formula & space group & case & measured & functional & remark & result \\
\hline
(110) rock-salt LaSe surface & Fm-3m & thickness t = 12.8 Å & - & DFT (PBEsol) & - & density of states within about 0.2 eV of the Fermi level 0.531 states/eV per atom \\
PtCuAl4 & I422 & - & - & revPBE & doubtful & density of states within about 0.2 eV of the Fermi level 0.391 states/eV per atom \\
(010) AuCu surface & C2/m & thickness t = 9.6 Å & - & DFT (PBE) & - & density of states within about 0.2 eV of the Fermi level 0.311 states/eV per atom \\
B$_{2}$TaTi & R-3m & - & - & DFT (PBE) & - & density of states within about 0.2 eV of the Fermi level 0.370 states/eV per atom; mean Fermi velocity 6.512 10⁵ m/s \\
PtSn4 & Ccce & - & - & rev-vdW-DF2 & doubtful & density of states within about 0.2 eV of the Fermi level 0.314 states/eV per atom \\
B1 NZr & - & - & - & DFT (PBEsol) & - & density of states within about 0.2 eV of the Fermi level 0.334 states/eV per atom; mean Fermi velocity 10.20 10⁵ m/s \\
Cu3Au-type Au$_{3}$Pd & - & - & - & DFT (PBE) & doubtful & density of states within about 0.2 eV of the Fermi level 0.316 states/eV per atom \\
TaWMo2S8 & Cm & sheet, 1 layer & - & r2SCAN+D3(BJ) & - & density of states within about 0.2 eV of the Fermi level 0.237 states/eV per atom \\
(100) GeSiTi surface & C2/m & thickness t = 6.9 Å & - & r2SCAN meta-GGA & - & density of states within about 0.2 eV of the Fermi level 0.463 states/eV per atom \\
awaruite (FeNi$_{3}$) & - & - & ordered moment = 2.97 μB (for Fe, neutron diffraction) & DFT (PBE) & - & density of states within about 0.2 eV of the Fermi level 0.729 states/eV per atom; mean Fermi velocity 3.305 10⁵ m/s; spin polarisation near the Fermi level -59.31 %; largest spin moment on one atom 2.850 μB \\
(001) rock-salt NTh surface & - & thickness t = 10.2 Å & - & r2SCAN meta-GGA & - & density of states within about 0.2 eV of the Fermi level 0.408 states/eV per atom \\
CoFe & - & (010)-oriented film, parent-cubic {110} orientation, thickness of about 8 Å, with replacement of the outermost iron by ruthenium & - & DFT (PBE) & - & density of states within about 0.2 eV of the Fermi level 1.265 states/eV per atom; spin polarisation near the Fermi level -36.52 %; largest spin moment on one atom 2.593 μB \\